Simulation summary

[PBE] WSeTe, ultrathin sheet (remark: doubtful): valence band maximum below the vacuum level = 4.58 eV
[SevenNet-l3i5 (machine-learned potential)] tetragonal YGe₂NbO₈ (I4̄), +2% uniaxial strain along [100], other dimensions held: E_strain = 4.529 meV per atom, uniaxial stress σ (positive in tension) = 6.528 GPa
[LDA] orthorhombic Co₃Ru₃Ta₂ (Pmmm) (remark: doubtful: it includes the strain energy of another functional's geometry): formation energy per atom = -0.19 eV atom⁻¹
[LDA] monoclinic Pb₄SSeTe₂ (Pm) (remark: doubtful): effective mass of electrons = 0.23 m_e
[PBE] hexagonal LiK₅Se₃ (P6̄2m) (remark: without LO-TO splitting): highest Γ-point phonon frequency = 378 cm⁻¹
[PBEsol] SrAg4PSb (R3m), -1% biaxial strain in the (0001) plane: (0001) out-of-plane strain = 0.840 %
[LDA] HfTiS4 (Cmmm), on the lattice of HfTiSe4 (remark: doubtful: the gap is so narrow that the bands may be crossed or inverted): calculated direct gap E_g,dir = 0.121 eV
[LDA] Ta2VMn (P2/m), -2% biaxial strain in the (001) plane: density of states within about 0.2 eV of the Fermi energy = 0.902 states/eV per atom, avg. Fermi velocity v_F = 3.971 10⁵ m/s, avg. in-plane stress (+ = tension) = -5.768 GPa
[PBE] cubic ordered Na₀.₇₅Li₀.₂₅Br (P4̄3m) (remark: without LO-TO splitting): highest Γ-point phonon frequency = 271 cm⁻¹
[HSE06@PBE] rhombohedral ordered Ga₀.₅Al₁.₅O₃ (R3̄), R-3 order with 50% unlike pairs: calculated bandgap = 6.37 eV; vs measured: Ga0.5Al1.5O3 (alloy, R-3c): band gap 7.88 eV (film, XPS energy-loss onset)
[GW (G0W0 from PBE)] antifluorite potassium telluride, +3.6% shear strain between [001] and [110]: calculated bandgap = 3.61 eV
[PBE] monoclinic germanium carbide (GeC) (Cm), +2.4% uniaxial strain along [010], other dimensions held: density of states within about 0.2 eV of the Fermi energy = 0.171 states/eV per atom, E_strain = 6.828 meV per atom, uniaxial stress σ (positive in tension) = 6.821 GPa
[MACE-MPA-0 (machine-learned potential)] tungsten disulfide (WS₂), ultrathin sheet, +1.5% uniaxial strain along a shortest lattice vector: lowest zone-center optical phonon frequency (negative if imaginary) = 259.0 cm⁻¹
[PBEsol] orthorhombic zirconia (ZrO₂) (Pnma): volume = 21.0 A^3/atom; vs measured: ZrO2 (P21/c): volume 11.88 Å³/atom (diffraction)
[PBEsol] Mn5FeSn2 (Amm2): density of states within about 0.2 eV of the Fermi energy = 0.826 states/eV per atom, spin polarization P close to the Fermi level = 18.87 %, largest local magnetic moment (spin contribution) = 1.647 μ_B
[PBE] trigonal HgSbS₂ (P3m1): volume = 30.1 A^3/atom
[r²SCAN] rhombohedral SnPtO₂ (R3̄m): density of states within about 0.2 eV of the Fermi energy = 0.361 states/eV per atom, avg. Fermi velocity v_F = 5.267 10⁵ m/s
[PBE] trigonal VReS₄ (P3̄m1): magnetic moment per atom = 0.12 Bohr magnetons per atom
[PBE] CdHgBe3Se5 (Imm2), +1.2% uniaxial strain along [100]: effective mass of electrons = 0.14 m_e
[SevenNet-l3i5 (machine-learned potential)] tetragonal AlCo₂Mo (P4/mmm): lowest zone-center optical phonon frequency (negative if imaginary) = -68.71 cm⁻¹
[LDA] rhombohedral ZnK₄PAs (R3m): volume = 32.3 A^3/atom
[PBEsol] rhombohedral HgSr₂B₂O₆ (R3̄m) (remark: doubtful): directionally averaged hole effective mass (harmonic mean) = 1.249 m_e
[SevenNet-l3i5 (machine-learned potential)] trigonal PbGe₃ (P3m1): volume = 28.5 A^3/atom
[r²SCAN] B19 IrW (Pmma): volume = 15.0 A^3/atom; vs measured: volume 14.78 Å³/atom (diffraction)